First-principles data

Task: estimate the DFT-LDA result for Ca2ScRuO6 (Fm-3m) (remark: not the ground state; doubtful).
Answer: formation energy -2.8 eV per atom

Task: estimate the r²SCAN result for TiHfN₂ (R3̄m).
Answer: resistivity times mean free path, ρλ (in the basal plane) 6.788 10⁻¹⁶ Ω m² and resistivity times mean free path, ρλ (along c) 8.596 10⁻¹⁶ Ω m²

Task: estimate the SevenNet-0 (machine-learned potential) result for TiMo₂AlC₂ (P6₃/mmc).
Answer: lowest optical phonon at the zone centre (negative if imaginary) 39.45 cm⁻¹

Q: What does GGA-PBEsol give for V6C3N (R3)?
A: The volume is 10 Å³ per atom.

Q: What does r²SCAN give for B2 RuHf?
A: The bulk modulus is 211 GPa.

Q: What does r2SCAN+SOC give for Ag₂Pd₂AuSn (P1)?
A: The volume is 17 Å³ per atom.

Task: estimate the PBEsol+D3(BJ) result for Cu2ZnSiS2Te2 (C2).
Answer: formation energy -0.3 eV per atom

Q: What does r²SCAN give for Pb₃CdTe₄ (Pmmm)?
A: The density is 7.784 g/cm³, the mean distance to the nearest neighbour is 3.160 Å, the lattice constant a is 4.532 Å, the lattice constant b is 6.453 Å, the lattice constant c is 9.077 Å and the mean distance from Te to its 6 nearest neighbours is 3.215 Å.

Task: estimate the r²SCAN result for Cd₆S₅Se (Pmm2).
Answer: lowest optical phonon at the zone centre (negative if imaginary) 32.16 cm⁻¹, mean lattice thermal conductivity at 300 K 8.615 W/(m K) and mean lattice thermal conductivity at 300 K with a single isotope of each element 8.853 W/(m K)

Q: What does r²SCAN give for BaGa (C2/m)?
A: The calculated band gap is 0.0 eV.

Q: What does r2SCAN+D4 give for Sb3AsN4O4 (P1) (remark: doubtful: it includes the strain energy of another functional's geometry)?
A: The formation energy is -0.1 eV per atom.

Task: estimate the PET-MAD-S 1.6 (machine-learned potential) result for BaSrPtI (P2₁/m).
Answer: transverse speed of sound in a polycrystal 1.536 km/s and elastic Debye temperature 156.2 K

Q: What does PET-MAD-S 1.6 (machine-learned potential) give for InGa3P2Sb2 (P-4m2) (-1% biaxial strain in the (001) plane) (remark: without LO-TO splitting)?
A: The highest zone-center phonon frequency is 334 cm⁻¹.

Q: What does PBEsol+U give for BaSi₂ (P6/mmm)?
A: The volume is 24 Å³ per atom.
Experimentally, it has a volume of 26.87 Å³/atom (diffraction).

Q: What does GFN1-xTB (tight binding) give for Be3ZnSeTe3 (Pm) (remark: without LO-TO splitting)?
A: The highest zone-center phonon frequency is 659 cm⁻¹.

Task: estimate the DFT-LDA result for WZr₃Si₃Ge (Pm) (on the lattice of WTi3Si3Ge).
Answer: density of states within about 0.2 eV of the Fermi level 0.540 states/eV per atom